Computed values

Task: estimate the PET-OMat-S (machine-learned potential) result for TiV3Mn8 in P-4m2.
Answer: atomic volume 12.0 Å3/atom

Task: estimate the PBEsol result for B$_5$Ga$_3$N$_7$P in P3m1.
Answer: atomic volume 8.6 Å3/atom

Q: What does r²SCAN+D3(BJ) give for S$_4$Se$_6$Sn$_4$Ti in P3m1?
A: The atomic volume is 24.2 Å3/atom.

Task: estimate the r²SCAN+rVV10 result for Au2CuSn in P4/mmm.
Answer: atomic volume 17.2 Å3/atom

Task: estimate the r2SCAN result for PbTi$_3$ in Pm$\bar{3}$m.
Answer: atomic volume 18.5 Å3/atom

Task: estimate the PBEsol result for Al$_3$GaP$_2$Sb$_2$ in Cm (+1% biaxial strain in the (001) plane).
Answer: atomic volume 24.7 Å3/atom

Q: What does MACE-MPA-0 (machine-learned potential) give for BaBi$_2$In$_2$O$_7$ in R32?
A: The atomic volume is 22.1 Å3/atom.

Task: estimate the PET-OMat-S (machine-learned potential) result for HfMnAu6 in C2/m (+2.4% uniaxial strain along [010]).
Answer: atomic volume 17.9 Å3/atom

Task: estimate the AM05 result for CuSiY in P4/nmm.
Answer: atomic volume 17.8 Å3/atom
Experimentally, CuSiY (P63/mmc) has a volume of 18.49 Å³/atom (diffraction).

Q: What does rVV10 give for C$_4$H$_{12}$Si in Pnma?
A: The atomic volume is 9.0 Å3/atom.

Task: estimate the PBEsol result for Ta3FeCo7Sn in R3m (at 6 GPa).
Answer: atomic volume 12.1 Å3/atom

Task: estimate the HSE06 result for Sc2C in P-3m1.
Answer: atomic volume 18.0 Å3/atom

Task: estimate the r²SCAN+rVV10 result for Ge2BiIn3Te8 in Pm.
Answer: atomic volume 30.7 Å3/atom

Q: What does MACE-MPA-0 (machine-learned potential) give for Nb2CoAl3 in R-3m?
A: The atomic volume is 15.1 Å3/atom.

Q: What does HSE06 give for GaInS$_3$ in P6$_1$ (at 3 GPa)?
A: The atomic volume is 22.2 Å3/atom.

Task: estimate the PBEsol result for CoRuSc$_4$ in I422.
Answer: atomic volume 18.6 Å3/atom